Simulation summary

anatase hafnium oxide by PET-MAD-S 1.6 (machine-learned potential) → isotropic shear modulus μ (Hill approximation) 38.95 GPa, modulus of elasticity (Hill average) 109.1 GPa, elastic constant C11 354.9 GPa, elastic constant C12 103.0 GPa, elastic constant C13 137.3 GPa, elastic constant C33 217.0 GPa; vs observed: HfO2 (P21/c): shear modulus = 109.2 GPa (powder, sonic resonance at room temperature), Young's modulus = 283.6 GPa (powder, sonic resonance at room temperature)
2H-SiC (P63mc) by GGA-PBEsol → isotropic shear modulus μ (Hill approximation) 182.8 GPa, modulus of elasticity (Hill average) 430.6 GPa, elastic constant C11 501.0 GPa, elastic constant C12 111.8 GPa, elastic constant C13 58.95 GPa; vs observed: SiC (phase not stated): shear modulus = 165 GPa, Young's modulus = 410 GPa (ceramic, sintered)
NbCo₂NiSi₂ (Pmn2₁) by SevenNet-l3i5 (machine-learned potential) → isotropic shear modulus μ (Hill approximation) 69.36 GPa, modulus of elasticity (Hill average) 187.4 GPa
TlCu₃O₂ (R3̄m) by SevenNet-l3i5 (machine-learned potential) → isotropic shear modulus μ (Hill approximation) 7.83 GPa, modulus of elasticity (Hill average) 22.38 GPa, elastic constant C11 65.58 GPa, elastic constant C12 48.02 GPa, elastic constant C13 43.04 GPa, elastic constant C33 74.67 GPa
2H-aluminum phosphide by GGA-PBE → isotropic shear modulus μ (Hill approximation) 45.64 GPa, modulus of elasticity (Hill average) 115.7 GPa, elastic constant C11 150.0 GPa, elastic constant C12 56.20 GPa, elastic constant C13 40.87 GPa
Li2HfN2 (P-3m1) by GGA-PBE → isotropic shear modulus μ (Hill approximation) 118.6 GPa, modulus of elasticity (Hill average) 274.9 GPa, elastic constant C11 363.4 GPa, elastic constant C12 64.18 GPa, elastic constant C13 53.94 GPa
ordered GaP₀.₇₅As₀.₂₅ (Amm2) by GFN1-xTB (tight binding) → isotropic shear modulus μ (Hill approximation) 35.61 GPa, modulus of elasticity (Hill average) 90.63 GPa, νH 0.273, Vickers hardness HV from an empirical formula 5.377 GPa, longitudinal acoustic velocity (polycrystalline average) 5.296 km/s, speed of sound (shear waves, polycrystal) 2.961 km/s
CuZnO₂ (P3m1) by MACE-MPA-0 (machine-learned potential) → isotropic shear modulus μ (Hill approximation) 24.02 GPa, modulus of elasticity (Hill average) 67.78 GPa, elastic constant C11 167.0 GPa, elastic constant C12 123.6 GPa, elastic constant C13 96.81 GPa, elastic constant C33 172.1 GPa
cubic strontium zirconate by PET-OMAD-S (machine-learned potential) → isotropic shear modulus μ (Hill approximation) 89.02 GPa, modulus of elasticity (Hill average) 224.6 GPa, elastic constant C11 327.9 GPa, elastic constant C12 71.78 GPa, elastic constant C44 69.54 GPa, νH 0.262; vs observed: SrZrO3 (Pnma): Poisson's ratio = 0.25; SrZrO3 (perovskite, Pnma): Young's modulus = 169.5 GPa (ceramic, pressureless sintered, nanoindentation)
Zr₈CN₇ (C2/m) by PET-MAD-S 1.6 (machine-learned potential) → isotropic shear modulus μ (Hill approximation) 140.1 GPa, modulus of elasticity (Hill average) 344.4 GPa
Mg (Fm-3m) by PET-OMAD-S (machine-learned potential) → isotropic shear modulus μ (Hill approximation) 16.63 GPa, modulus of elasticity (Hill average) 43.93 GPa, elastic constant C11 54.34 GPa, elastic constant C12 33.99 GPa, elastic constant C44 23.12 GPa, νH 0.320; vs observed: Mg (P63/mmc): shear modulus = 17.3 GPa (single crystal, Hill average of measured single-crystal constants), Poisson's ratio = 0.29 (polycrystal, 295 K); Mg (hcp, P63/mmc): Young's modulus = 44 GPa
TaWCo4 (F-43m) by PET-OMat-S (machine-learned potential) → isotropic shear modulus μ (Hill approximation) 118.6 GPa, modulus of elasticity (Hill average) 304.0 GPa, elastic constant C11 368.2 GPa, elastic constant C12 163.9 GPa, elastic constant C44 131.1 GPa, νH 0.282
Nb2AsP (Imm2) by PET-MAD-S 1.6 (machine-learned potential) → isotropic shear modulus μ (Hill approximation) 93.18 GPa, modulus of elasticity (Hill average) 234.8 GPa
Fe₂CoNiB₂ (Cm) by SevenNet-0 (machine-learned potential) → isotropic shear modulus μ (Hill approximation) 86.51 GPa, modulus of elasticity (Hill average) 226.9 GPa
AgAuCuSn (P3m1) by PET-MAD-S 1.6 (machine-learned potential) → isotropic shear modulus μ (Hill approximation) 3.47 GPa, modulus of elasticity (Hill average) 10.30 GPa, elastic constant C11 98.72 GPa, elastic constant C12 89.66 GPa, elastic constant C13 94.08 GPa, elastic constant C33 136.6 GPa
ZrSi₃C₂Ge₂ (Pm) by SevenNet-l3i5 (machine-learned potential) → isotropic shear modulus μ (Hill approximation) 25.05 GPa, modulus of elasticity (Hill average) 70.10 GPa, νH 0.399, longitudinal acoustic velocity (polycrystalline average) 5.878 km/s, speed of sound (shear waves, polycrystal) 2.406 km/s, elastic-constant Debye temperature TD 318.2 K
WRuIrPt (Pmm2) by MACE-MPA-0 (machine-learned potential) → isotropic shear modulus μ (Hill approximation) 153.2 GPa, modulus of elasticity (Hill average) 400.8 GPa, νH 0.308, longitudinal acoustic velocity (polycrystalline average) 5.403 km/s, speed of sound (shear waves, polycrystal) 2.847 km/s, elastic-constant Debye temperature TD 386.3 K
ordered Sn₀.₂Ge₀.₈Te (Cm) by MACE-MPA-0 (machine-learned potential) → isotropic shear modulus μ (Hill approximation) 13.87 GPa, modulus of elasticity (Hill average) 35.84 GPa, νH 0.292, longitudinal acoustic velocity (polycrystalline average) 2.836 km/s, speed of sound (shear waves, polycrystal) 1.537 km/s, elastic-constant Debye temperature TD 165.0 K
WCrSb2 (P-6m2) by MACE-MPA-0 (machine-learned potential) (remark: not the ground state; doubtful: it relaxed to a cell whose proportions differ from the given one's by over 8%) → isotropic shear modulus μ (Hill approximation) 49.95 GPa, modulus of elasticity (Hill average) 122.8 GPa, elastic constant C11 110.3 GPa, elastic constant C12 31.14 GPa, elastic constant C13 73.90 GPa, elastic constant C33 146.9 GPa
fcc zirconium by CHGNet 0.3.0 (machine-learned potential) → isotropic shear modulus μ (Hill approximation) 8.43 GPa, modulus of elasticity (Hill average) 24.58 GPa, total energy with respect to the P6/mmm structure -26.05 meV per atom, νH 0.457, longitudinal acoustic velocity (polycrystalline average) 4.067 km/s, speed of sound (shear waves, polycrystal) 1.142 km/s; vs observed: Zr (P63/mmc): Poisson's ratio = 0.331 (sound velocities), longitudinal speed of sound = 4.65 km/s (polycrystal, 293 K), transverse speed of sound = 2.25 km/s (polycrystal, 293 K); Zr (hcp, P63/mmc): shear modulus = 36 GPa (polycrystal, commercially pure grade 702, may contain Hf); Zr (hexagonal, P63/mmc): Young's modulus = 94.5 GPa (298 K)
CaGa2P2 (P63/mmc) by PET-OMAD-S (machine-learned potential) → isotropic shear modulus μ (Hill approximation) 45.81 GPa, modulus of elasticity (Hill average) 111.8 GPa, elastic constant C11 135.1 GPa, elastic constant C12 39.43 GPa, elastic constant C13 33.59 GPa, elastic constant C33 117.0 GPa
In₃Sb₃SeTe₈ (Cm) by PET-OMat-S+D3(BJ) (machine-learned potential) → isotropic shear modulus μ (Hill approximation) 13.21 GPa, modulus of elasticity (Hill average) 35.45 GPa
CuZn₂O₃ (Imm2) by SevenNet-l3i5 (machine-learned potential) → isotropic shear modulus μ (Hill approximation) 21.53 GPa, modulus of elasticity (Hill average) 61.05 GPa
NbWMoSi₆ (Imm2) by MACE-MPA-0 (machine-learned potential) → isotropic shear modulus μ (Hill approximation) 162.6 GPa, modulus of elasticity (Hill average) 396.9 GPa, νH 0.221, longitudinal acoustic velocity (polycrystalline average) 7.938 km/s, speed of sound (shear waves, polycrystal) 4.753 km/s, elastic-constant Debye temperature TD 651.6 K